Computed values

ordered Sn0.25Ge0.75Se2 (P-4, tetragonal) / GGA-PBEsol / formation energy: -0.23 eV per atom
chalcopyrite CdGeAs2, [110] axis strained uniaxially by -3% / MACE-MPA-0+D3(BJ) (machine-learned potential) / lowest q = 0 optical phonon frequency ν_opt (minus sign if imaginary): 29.67 cm^-1
La6 Mo1 S12 (R-3, rhombohedral) / HSE / calculated min. direct gap: 1.152 eV
half-Heusler LiCdP / r²SCAN+D3(BJ) / average volume per atom: 18.5 A^3/atom
Al2 O1 S5 Si2 (Cm, monoclinic) / HISS (remark: doubtful) / me*: 0.42 m_0
Be1 C1 N2 (I-4m2, tetragonal), ε_biax = +4.5% in the (001) plane, all other strains zero / optB86b-vdW / strain-induced change in total energy: 22.93 meV/atom / avg. in-plane stress (+ = tension): 8.092 GPa
AlB2-type CrB2 (P6/mmm, hexagonal), under biaxial strain of +1.5% in the (11-20) plane / r²SCAN / average volume per atom: 8.0 A^3/atom [expt.: unstrained CrB2 (P6/mmm): volume = 7.82 Å³/atom (diffraction)]
LaAuZn2Al (Imm2) / PET-OMat-S (machine-learned potential) / lowest q = 0 optical phonon frequency ν_opt (minus sign if imaginary): 63.49 cm^-1
VMoS4 (Amm2) / r²SCAN+D3(BJ) / density of states within about 0.2 eV of the Fermi energy: 0.455 states/eV per atom
Ca1 P1 Rh1 (P-6m2, hexagonal) / r²SCAN / crystal density: 4.951 g/cm^3 / mean nearest-neighbour distance: 2.570 Å / lattice parameter a: 3.959 Å / unit-cell parameter c: 4.299 Å / mean bond length between the Rh site and its 3 nearest neighbours: 2.286 Å
Cu3 In1 (I4/mmm, tetragonal) / r²SCAN / lowest q = 0 optical phonon frequency ν_opt (minus sign if imaginary): 109.4 cm^-1
tetragonal AgInSe2 / HSE / calculated band gap: 0.95 eV [expt.: band gap = 1.2 eV (chalcopyrite, 298 K)]
AgCrO2 (Cmcm) / MACE-MPA-0 (machine-learned potential) / maximum zone-centre phonon frequency ω_max of the modelled cell: 612.5 cm^-1
K2NiF4-type Rb2ZnF4 (I4/mmm) / HSE / calculated min. direct gap: 7.740 eV
Ag5 Bi1 F8 (C2/m, monoclinic), in the Ag5InF8 lattice / HSE / calculated band gap: 3.20 eV
K1 Lu1 O2 (R-3m, rhombohedral) / PBEsol+D4 (remark: without LO-TO splitting) / highest optical phonon frequency at Γ: 495 cm^-1
Ba3 O1 S4 Ti1 (R3m, rhombohedral) / GGA-PBEsol (remark: without LO-TO splitting) / highest optical phonon frequency at Γ: 762 cm^-1
Au2 Cu1 Hf1 (P4/mmm, tetragonal), in the TaAu2Cu lattice / AM05 / calculated band gap: 0.00 eV
Ba2Sn (I4/mmm) / HSE (remark: doubtful: it relaxed to a cell whose proportions differ from the given one's by over 8%) / formation energy: -0.48 eV per atom
Al2 C1 S1 (I-42d, tetragonal) / GGA-PBEsol / ε(0): 10.7
Al1 Ba6 Ga1 O10 (I-42m, tetragonal) / r²SCAN / crystal density: 5.847 g/cm^3 / mean nearest-neighbour distance: 2.203 Å / lattice parameter a: 7.224 Å / unit-cell parameter c: 11.76 Å / mean interatomic distance between aluminum and its 4 nearest neighbouring atoms: 1.766 Å / mean interatomic distance between gallium and its 4 nearest neighbouring atoms: 1.845 Å
Au3 Rh1 V4 (I4/mmm, tetragonal), in the Ta4RhAu3 lattice / GGA-PBEsol / mean nearest-neighbour distance: 2.812 Å / mean bond length between the V site and its 12 nearest neighbours: 2.855 Å
La1 Os1 Si3 (I4mm, tetragonal), in the LaFeSi3 lattice / WC / calculated band gap: 0.00 eV
Mg2 Nb1 O6 Sc1 (C2/m, monoclinic) / MACE-MPA-0 (machine-learned potential) / lowest q = 0 optical phonon frequency ν_opt (minus sign if imaginary): -105.0 cm^-1